Calculated properties

[DD-r2SCANH] scheelite-type CaMoO4 (I41/a): theoretical smallest direct gap = 6.091 eV [expt.: band gap 4.76 eV (single crystal, optical absorption edge)]
[hybrid DFT (HSE06)] Sr2GeS4 (#11): theoretical smallest direct gap = 3.542 eV
[hybrid DFT (HSE06)] Cs3TeO4F (P-43m), +1.5% biaxial strain in the (111) plane: theoretical smallest direct gap = 5.036 eV
[DD-PBE0] PbSiTeO6 (#149), in the PbGeTeO6 lattice: theoretical smallest direct gap = 4.324 eV
[GW (G0W0 from HSE06)] CaCdBr2 (#166): theoretical smallest direct gap = 4.567 eV
[r2SCAN+SOC] Ga2Al3As5 (I-4m2): theoretical smallest direct gap = 1.522 eV
[DFT (PBEsol)] wolframite-type ScTaO4, under uniaxial strain of -1% in the [100] direction: theoretical smallest direct gap = 4.127 eV
[PBE0] CaZn7O8 (#156), under biaxial strain of +2.25% in the (10-10) plane, other dimensions fixed: theoretical smallest direct gap = 3.357 eV
[WC] Al2WO6 (P-31m), -3.6% biaxial strain in the (0001) plane: theoretical smallest direct gap = 3.080 eV
[DFT (r2SCAN)] Lu2YAlO6 (#148): theoretical smallest direct gap = 4.628 eV
[DFT (LDA)] zinc blende ZnTe, shear strain of +6.75% between the [001] and [110] directions: theoretical smallest direct gap = 1.017 eV [expt.: unstrained ZnTe (F-43m): band gap 2.26 eV (bulk)]
[hybrid DFT (HSE06)] SnO2 (#4) (remark: doubtful: this method may have relaxed the cell to another structure than the given one): theoretical smallest direct gap = 4.029 eV [expt.: SnO2 (rutile, P42/mnm): band gap 3.5 eV]
[hybrid DFT (HSE06)] Si2GeSn (#160), pressurized to 4 GPa: theoretical smallest direct gap = 0.738 eV
[hybrid DFT (HSE06)] Ge3Si11 (#160), under uniaxial strain of +1.6% in the [1-100] direction: theoretical smallest direct gap = 1.748 eV, energy relative to the unstrained cell = 2.739 meV/atom, uniaxial stress, positive in tension = 2.655 GPa
[DFT (PBEsol)] InGaAl4P2As4 (Cm): theoretical smallest direct gap = 1.516 eV
[revPBE0] SnGeTiO6 (#149): theoretical smallest direct gap = 4.951 eV, shear modulus (Hill average) = 114.6 GPa, Young's modulus (Hill average) = 293.6 GPa, elastic constant C11 = 400.7 GPa, elastic constant C12 = 164.8 GPa, elastic constant C13 = 147.6 GPa
[DFT (LDA)] CoSb3 (Im-3): theoretical smallest direct gap = 0.302 eV [expt.: band gap 0.23 eV (skutterudite)]
[HSE06+D3] ZrSe2 (#166), biaxially strained by +1.5% in the (0001) plane: theoretical smallest direct gap = 1.899 eV, energy relative to the unstrained cell = 4.572 meV/atom, mean in-plane stress, positive in tension = 1.832 GPa [expt.: unstrained ZrSe2 (P-3m1): smallest direct gap 1.61 eV]
[mBJ] RbMg4P2As (#123), under uniaxial strain of +3.6% in the [100] direction: theoretical smallest direct gap = 2.122 eV
[sX-LDA] InAu2AsSe4 (#1): theoretical smallest direct gap = 1.330 eV
[HLE17] SrMg5As4 (#164): theoretical smallest direct gap = 1.692 eV
[HSE03+SOC] K5AuO2Se (#123), in the K5AuO2Te lattice: theoretical smallest direct gap = 2.405 eV
[DFT (PBEsol)] MgCdO2 (#166), biaxially strained by +1% in the (0001) plane: theoretical smallest direct gap = 1.783 eV
[DFT (LDA)] cubic double perovskite Sr2AlTaO6: theoretical smallest direct gap = 3.548 eV